First-principles data

Q: What does DFT (r2SCAN) give for orthorhombic Au2CuTi (Pmmn, #59)?
A: The average volume per atom is 15.5 Å3/atom.

Task: estimate the r²SCAN+rVV10 result for hexagonal HgRb6S4 (P63mc, #186).
Answer: average volume per atom 33.2 Å3/atom

Q: What does r²SCAN+rVV10 give for monoclinic C5H10N2O5 (C2/c, #15)?
A: The average volume per atom is 8.4 Å3/atom.
Measurements on it find a volume of 8.90 Å³/atom (150 K, diffraction).

Task: estimate the r²SCAN+rVV10 result for monoclinic BiRb (P21/c, #14).
Answer: average volume per atom 43.6 Å3/atom

Q: What does DFT (r2SCAN) give for La2AgGa (Fm-3m)?
A: The average volume per atom is 27.6 Å3/atom.

Q: What does DFT (r2SCAN) give for hexagonal BaCrS3 (P63/mmc, #194)?
A: The average volume per atom is 22.1 Å3/atom.

Q: What does DFT (r2SCAN) give for cubic MgRhSn (F-43m, #216)?
A: The average volume per atom is 20.0 Å3/atom.

Task: estimate the DFT (r2SCAN) result for tetragonal AlAu2BaGa (P4/nmm, #129).
Answer: average volume per atom 22.8 Å3/atom